{"formula": "2H-CSi", "sg": "P6_3mc", "case": "+1.5% (11-20) biaxial strain, out-of-plane dimension fixed", "xc": "HSE06", "calculated band gap [eV]": 3.12, "experimental value": "unstrained CSi (2H, P63mc): band gap = 3.2 eV"}
{"formula": "GaHfPt2", "sg": "P6_3/mmc", "xc": "BLYP", "density of states within about 0.2 eV of the Fermi level [states/eV per atom]": 0.485}
{"formula": "ordered BaAl1.5Ga0.5Se4", "sg": "Pm", "xc": "PET-OMat-S (machine-learned potential)", "volume [Å³/atom]": 30.2}
{"formula": "ordered Sn0.25Ge1.75C", "sg": "P3m1", "case": "-0.5% uniaxial deformation along [11-20]", "xc": "GFN1-xTB (tight binding)", "density of states within about 0.4 eV of the Fermi level [states/eV per atom]": 0.145, "energy relative to the unstrained cell [meV/atom]": 0.180, "uniaxial stress, positive in tension [GPa]": -0.646}
{"formula": "RbCdIrI4Cl2", "sg": "C2", "xc": "BEEF-vdW", "mean electron effective mass [m_e]": 1.49}
{"formula": "C4HfNb2Ta", "sg": "Pmm2", "xc": "HSE06", "volume [Å³/atom]": 11.4}
{"formula": "BaMoO6P", "sg": "P312", "xc": "PBEsol+U", "remark": "not the ground state", "net magnetic moment [μB/atom]": 0.11}
{"formula": "Zn5Hg3S8", "sg": "P3m1", "case": "on the lattice of Cd5Hg3S8", "xc": "r2SCAN", "mean distance to the nearest neighbour [Å]": 2.490, "mean distance from the Zn site to its 4 nearest neighbours [Å]": 2.504}
{"formula": "YInO3", "sg": "Pnma", "case": "+0.8% biaxial strain in the (010) plane", "xc": "r2SCAN", "remark": "without LO-TO splitting", "highest zone-center phonon frequency [cm-1]": 614, "experimental value": "unstrained YInO3 (P63cm): highest zone-centre phonon = 611 cm⁻¹ (powder, 295 K, Raman)"}
{"formula": "pyrite-type TiO2", "sg": "Pa-3", "xc": "r2SCAN+D3(BJ)-ATM", "mean electronic relative permittivity": 8.595, "long-wavelength refractive index (mean over directions)": 2.932, "birefringence (extraordinary less ordinary index)": 0.000, "experimental value": "TiO2 (phase not stated): refractive index = 2.7; TiO2 (rutile, P42/mnm): electronic permittivity = 7.3 (square of refractive index), size of the birefringence = 0.29 (at 589 nm)"}
{"formula": "La7Zn", "sg": "Fm-3m", "xc": "SevenNet-0 (machine-learned potential)", "formation energy [eV/atom]": 0.00}
{"formula": "FeMn2Ni", "sg": "Pmm2", "xc": "PBEsol", "density of states within about 0.4 eV of the Fermi level [states/eV per atom]": 1.271, "highest zone-centre vibration of the computed cell [cm⁻¹]": 343.4, "energy of mixing from MnFe and MnNi in the Pmmn structure [meV/atom]": 12.28}
{"formula": "C2NTi3", "sg": "I4/mmm", "case": "in the unit cell of Zr3C2N", "xc": "r2SCAN", "mean distance to the nearest neighbour [Å]": 2.326, "mean distance from the Ti site to its 6 nearest neighbours [Å]": 2.336}
{"formula": "AsF6NS2", "sg": "C2/m", "xc": "r2SCAN+D3(BJ)", "lowest optical phonon at the zone centre (negative if imaginary) [cm⁻¹]": 57.78}
{"formula": "CGe3SiSn3", "sg": "Amm2", "xc": "mBEEF", "remark": "doubtful: it includes the strain energy of another functional's geometry", "formation energy [eV/atom]": 0.51}
{"formula": "Ag2BeHfSeTe3", "sg": "P1", "xc": "r2SCAN", "density [g/cm³]": 6.257, "mean distance to the nearest neighbour [Å]": 2.473, "lattice constant a [Å]": 6.178, "lattice constant b [Å]": 6.198, "lattice constant c [Å]": 7.384, "mean distance from the Hf site to its 4 nearest neighbours [Å]": 2.686}
{"formula": "NiPdV", "sg": "P-6m2", "xc": "r2SCAN", "volume [Å³/atom]": 12.8}
{"formula": "CeFeGe3", "sg": "I4mm", "case": "+2% uniaxial strain along [001]", "xc": "r2SCAN", "remark": "doubtful: the average over energy may be far from the value at the Fermi level itself, and can even change the other way", "density of states within about 0.2 eV of the Fermi level [states/eV per atom]": 0.870}
{"formula": "Ge2InS4ScSe", "sg": "Cm", "xc": "PBEsol", "volume [Å³/atom]": 21.4}
{"formula": "Heusler InPt2Sc", "xc": "PBEsol", "formation energy [eV/atom]": -0.92}
{"formula": "Al3AsBP3", "sg": "Pm", "xc": "GFN1-xTB (tight binding)", "elastic Debye temperature [K]": 462.8}
{"formula": "GeSi5", "sg": "I-4m2", "case": "-1.6% uniaxial deformation along [001]", "xc": "rev-vdW-DF2", "energy relative to the unstrained cell [meV/atom]": 1.919, "uniaxial stress, positive in tension [GPa]": -1.809}
{"formula": "AgH6LiNaRh", "sg": "P3m1", "xc": "LDA", "mean electronic relative permittivity": 4.351, "long-wavelength refractive index (mean over directions)": 2.086, "birefringence (extraordinary less ordinary index)": -0.378}
{"formula": "Br6CdGeLi2", "sg": "R3", "case": "in the unit cell of Li2CdSnBr6", "xc": "r2SCAN", "lowest optical phonon at the zone centre (negative if imaginary) [cm⁻¹]": 26.04, "mean electronic relative permittivity": 4.314, "long-wavelength refractive index (mean over directions)": 2.077, "birefringence (extraordinary less ordinary index)": 0.022}
{"formula": "CsHgInBr6", "sg": "P312", "xc": "MS-B86bl", "mean electron effective mass [m_e]": 0.71}
{"formula": "InLaTe2", "sg": "R3m", "xc": "LAK", "remark": "doubtful: it includes the strain energy of another functional's geometry", "formation energy [eV/atom]": -1.20}
{"formula": "ScY4Zn6Zr", "sg": "C2/m", "xc": "PBEsol", "density of states within about 0.4 eV of the Fermi level [states/eV per atom]": 0.914}
{"formula": "cubic spinel MgO4V2", "case": "+3% (001) biaxial strain, out-of-plane dimension fixed", "xc": "r2SCAN", "remark": "not the ground state; doubtful: the result may have an error that comes from the set-up or the analysis; without LO-TO splitting", "highest zone-center phonon frequency [cm-1]": 636}
{"formula": "BeCuInSe3", "sg": "Cm", "xc": "PBEsol", "mean electron effective mass [m_e]": 0.08}
{"formula": "Si3GeSn2", "sg": "P3m1", "case": "-2.25% biaxial strain in the (0001) plane", "xc": "HSE06", "calculated band gap [eV]": 0.67}
{"formula": "C2SiTi", "sg": "R3m", "xc": "rSCAN", "mean electron effective mass [m_e]": 0.78}
{"formula": "MgNaRbSe2", "sg": "I-4m2", "xc": "PBEsol", "lowest optical phonon at the zone centre (negative if imaginary) [cm⁻¹]": 39.69, "mean electronic relative permittivity": 4.341, "long-wavelength refractive index (mean over directions)": 2.083, "birefringence (extraordinary less ordinary index)": -0.067}